Simulation summary

Compound; Symmetry; System; Method; Remark; Result; measured
(110) Be₂MnCo surface; Fm3̄m, cubic; 3.7 Å film; optB88-vdW; -; work function φ 4.78 eV; -
(010) Ru₅Pt surface; Pmmn, orthorhombic; 12.9 Å film; DFT (PBEsol); -; density of states within about 0.2 eV of the Fermi energy 1.218 states/eV per atom; -
(101̄0) MoAl₅ surface; P6₃22, hexagonal; 4.3 Å film; DFT (PBE); -; surface energy per unit area 1.82 J m⁻²; -
Hf₂TiSe₆; R3̄, rhombohedral; two-dimensional (2D) nanosheet, 2 layers; r2SCAN meta-GGA; -; CBM depth below vacuum 5.33 eV; -
SnSi₇; P4̄3m, cubic; -; HSE03; -; theoretical band gap 0.58 eV; -
(101̄0) ZrTi₂ surface; P6/mmm, hexagonal; 4.0 Å film; DFT (PBEsol); -; work function φ 3.64 eV; -
OsFe₃C₄; R3, rhombohedral; -; DFT-LDA; -; "a 5.848 Å; length of lattice vector c 6.953 Å; ρ 9.818 g/cc; mean nearest-neighbour distance 1.875 Å; mean Os–neighbor distance (4 nearest neighbors) 2.001 Å"; -
cubic Laves phase Be₂Ta; -; copper incorporated on the tantalum sublattice, 1 in 8; SevenNet-l3i5 (machine-learned potential); -; substitutional energy -0.07 eV; -
(100) YAgSb₂ surface; P4/nmm, tetragonal; 4.3 Å film; DFT (PBEsol); -; "mean nearest-neighbour distance 2.898 Å; film thickness (nucleus to nucleus) 3.965 Å; shortest nearest-neighbor distance 2.804 Å"; -
FePt₂Ag; C2/m, monoclinic; -; DFT (PBE); -; "density of states within about 0.4 eV of the Fermi energy 0.797 states/eV per atom; spin polarization ratio near the Fermi energy -55.86 %; largest on-site spin moment 3.248 μ_B"; -
HfNb₂TiO₈; Cmm2, orthorhombic; -; r2SCAN meta-GGA; -; "density of states within about 0.4 eV of the Fermi energy 0.378 states/eV per atom; spin polarization ratio near the Fermi energy 82.79 %; largest on-site spin moment 0.667 μ_B"; -
(112̄0) Li₂SbNbO₆ surface; R3̄, rhombohedral; 10.4 Å film; DFT (PBE); -; ionisation energy 7.16 eV; -
FeNbO₄; Cmmm, orthorhombic; -; DFT (PBEsol); not the ground state; largest on-site spin moment 3.888 μ_B; -
Zn₂SSe; R3m, rhombohedral; -; DFT (PBEsol); -; heat of formation -0.74 eV/atom; -
(001) C11b NbSi₂ surface; I4/mmm, tetragonal; 12.2 Å film; PW91; -; work function φ 4.26 eV; NbSi2 (P6222): work function 4.19 eV (298 K)
Mg₂CdZnO₄; P4/mmm, tetragonal; neutral fluorine interstitial, 32-atom cell; HSE03; -; "theoretical maximum gap around the Fermi energy 1.951 eV; theoretical HOMO-LUMO gap 0.000 eV; largest on-site spin moment 0.159 μ_B"; -
In; -; (10-11) film, about 12 Å thick, with Sb for the outermost In; DFT (PBE); -; "mean nearest-neighbour distance 3.242 Å; thickness between the outermost atoms 8.432 Å; separation between a replacement atom and the closest atom in the rest of the thin film 3.242 Å"; -
B2 AlPd; Pm3̄m, cubic; -; DFT (PBEsol); -; density of states within about 0.2 eV of the Fermi energy 0.315 states/eV per atom; -
Ti₂CN; P4/mmm, tetragonal; boron incorporated on the carbon sublattice, 1 in 8; DFT (PBEsol); -; substitutional energy 0.87 eV; -
CoNiB₂; Amm2, orthorhombic; neutral carbon interstitial, 24-atom cell; DFT (PBEsol); -; greatest distance moved by any host atom 0.291 Å; -
(010) Al₃As₂Sb surface; Imm2, orthorhombic; 18.6 Å film; HSEsol; -; ionisation energy 5.33 eV; -
CdHgBr2I2; P-4m2; Se substituting for I, 1 in 8; PBE+D3(BJ); -; substitutional energy 1.89 eV; -
Nb₂Cd₃SbP₃; R3m, rhombohedral; -; LAK; -; density of states within about 0.4 eV of the Fermi energy 0.570 states/eV per atom; -
LaPd₃Pt₂; P6/mmm, hexagonal; -; PET-OMat-S (machine-learned potential); -; "elastic tensor component C44 53.81 GPa; largest normal-mode wavenumber at the simulation cell's Brillouin-zone center 250.7 cm^-1; mixing energy relative to LaPd₅ and LaPt₅ in the P6/mmm structure 26.52 meV/atom; polycrystalline Poisson's ratio ν (Hill average) 0.344; speed of sound (longitudinal, polycrystalline) 4.053 km/s; transverse sound velocity vt of the polycrystalline aggregate 1.976 km/s"; -
Ga₄SeS₃; Cm, monoclinic; -; GLLB-SC; -; theoretical band gap 2.42 eV; -
InGaAl₂O₆; Cm, monoclinic; -; mBJ; -; effective mass of electrons 0.39 m₀; -
AgBiO₂; Pmc2₁, orthorhombic; -; DFT (PBE); -; atomic volume 16.8 Å^3/atom; -
Ti₂SiGe; C2/m, monoclinic; neutral silicon-on-titanium antisite, 28-atom cell, from the pure elements; DFT-LDA; doubtful: it includes the strain energy of another functional's geometry; formation energy E_f 1.35 eV; -
HfGeZrTiO8; C2; neutral Cu interstitial, 24-atom cell; PBE0; -; "theoretical HOMO-LUMO gap 2.569 eV; net spin magnetisation per cell 1 μ_B; largest on-site spin moment 0.859 μ_B"; -
LaSb2; Cmce; -; PET-OMat-S (machine-learned potential); -; heat of formation -0.88 eV/atom; formation enthalpy -276 kJ/mol (300 K, direct-reaction isoperibol calorimetry)
chalcopyrite CuInSe2; I-42d; (110) surface, 4.2 Å film; DFT (PBEsol); doubtful: it includes the strain energy of another functional's geometry; surface energy per unit area 0.36 J m⁻²; -
AuCuSn2; -; (010) film, about 11 Å thick ({0001} on the underlying hexagonal axes), with Pb for the outermost Sn; r2SCAN meta-GGA; -; density of states within about 0.2 eV of the Fermi energy 0.509 states/eV per atom; -